Computed values

Within PBE, the (100) surface of Li2CaGeO4 in I-42m (7.7 Å film) (remark: doubtful: it includes the strain energy of another functional's geometry) is found to have a surface energy σ of 0.97 J m⁻². A Sn_As center (next to 1 As, 2 Ni and 1 Pt) in NiPtAs4 (nickel platinum arsenide) in P21/c (site fraction 1/16) was studied in AM05, where its density of states within about 0.4 eV of the Fermi energy equals 0.271 states/eV per atom. The (110) surface of Mg2SSe in P4/mmm (8.0 Å film) was studied in SevenNet-l3i5 (machine-learned potential), where its surface energy σ equals 0.31 J m⁻². The (110) surface of zinc-blende GaP in F-43m (7.7 Å film) was studied in HSE06@PBE, where its computed lowest direct band-gap energy E_dir equals 2.518 eV. As measured, bulk GaP (F-43m) has a smallest direct gap of 2.78 eV (E0 end point of the alloy series).